Simulation summary

## monoclinic La2AgSi2 (space group C2/m)
PET-OMAD-S (machine-learned potential) results
bulk modulus: 67 GPa

## orthorhombic Ba3Sn5 (space group Cmcm), +2% biaxial strain in the (001) plane
PET-MAD-S 1.6 (machine-learned potential) results
volume: 37 Å³/atom
observed: unstrained Ba3Sn5 (Cmcm): volume = 34.51 Å³/atom (diffraction)

## tetragonal CsRb2IrO4 (space group I-4m2)
SevenNet-0 (machine-learned potential) results
shear modulus (Hill average): 11.03 GPa
Young's modulus (Hill average): 28.95 GPa
elastic constant C11: 55.30 GPa
elastic constant C12: 28.78 GPa
elastic constant C13: 13.63 GPa
elastic constant C33: 28.78 GPa

## hexagonal YAgO2 (space group P63/mmc)
DFT-HSE06 results
density: 5.761 g/cm³
mean distance to the nearest neighbour: 2.114 Å
lattice constant a: 3.505 Å
lattice constant c: 12.40 Å
mean distance from the Y site to its 6 nearest neighbours: 2.275 Å

## tetragonal Sr3Lu2O5Te (space group P4/mmm)
DFT-PBEsol results
volume: 19 Å³/atom

## orthorhombic Pd3Cu3Ga2 (space group Pmmm)
DFT-PBEsol results
volume: 13 Å³/atom

## monoclinic YPt5 (space group Cm), on the lattice of PuPt5
DFT-r2SCAN results
density of states within about 0.4 eV of the Fermi level: 0.821 states/eV per atom

## monoclinic V7Ga2O6 (space group C2/m)
DFT-r2SCAN results
remark: doubtful: a missing or small moment may come from starting with too little spin, or none
volume: 11 Å³/atom

## Co4Si5 (space group I4/mmm)
SevenNet-0 (machine-learned potential) results
volume: 11 Å³/atom

## orthorhombic TaCoNi (space group Cmcm)
DFT-PBEsol results
remark: without LO-TO splitting
highest zone-center phonon: 334 cm-1

## trigonal Pb2CdBeTe4 (space group P3m1)
DFT (LDA) results
computed band gap: 0.5 eV

## hexagonal AuGaSeTe (space group P-6m2), on the lattice of InGaSeTe
BEEF-vdW results
computed band gap: 0.0 eV

## orthorhombic TiNiSi2 (space group Cmcm)
DFT-PBEsol results
volume: 13 Å³/atom

## rhombohedral ordered Al0.75Ga0.25GeSe (space group R-3m)
HLE16 results
electron effective mass: 0.22 m_e

## monoclinic KTlO (space group C2/m)
TASK results
hole mass (harmonic mean over directions): 1.818 m_e

## tetragonal Co2Pt4AuCu (space group P4mm)
PET-OMat-S (machine-learned potential) results
lowest optical phonon at the zone centre (negative if imaginary): 40.81 cm⁻¹

## tetragonal MnFe2PdPt2 (space group P4mm)
DFT (LDA) results
remark: not the ground state
density of states within about 0.2 eV of the Fermi level: 0.805 states/eV per atom
spin polarisation near the Fermi level: -42.84 %
largest spin moment on one atom: 3.565 μB

## tetragonal LaBi2O4I (space group P4/mmm)
DFT-PBEsol results
shear modulus (Hill average): 36.31 GPa
Young's modulus (Hill average): 92.20 GPa
elastic constant C11: 153.1 GPa
elastic constant C12: 72.29 GPa
elastic constant C13: 32.88 GPa

## monoclinic HfZrTiPtS8 (space group P2/m)
SOGGA11 results
electron effective mass: 0.59 m_e

## hexagonal Cr5Ge3C (space group P63/mcm)
PET-OMat-S (machine-learned potential) results
volume: 12 Å³/atom

## tetragonal Hf2RhZn3 (space group P4mm), on the lattice of Hf2RhAu3
DFT-r2SCAN results
computed band gap: 0.0 eV

## cubic Te (tellurium) (space group Pm-3m)
DFT (LDA) results
volume: 31 Å³/atom
observed: Te (P3121): volume = 33.94 Å³/atom (diffraction)

## YNi2Mg3 (space group P6/mmm)
optB86b-vdW results
volume: 18 Å³/atom

## tetragonal LaRuMnSi2 (space group I-4m2)
DFT-PBEsol results
lowest optical phonon at the zone centre (negative if imaginary): 143.2 cm⁻¹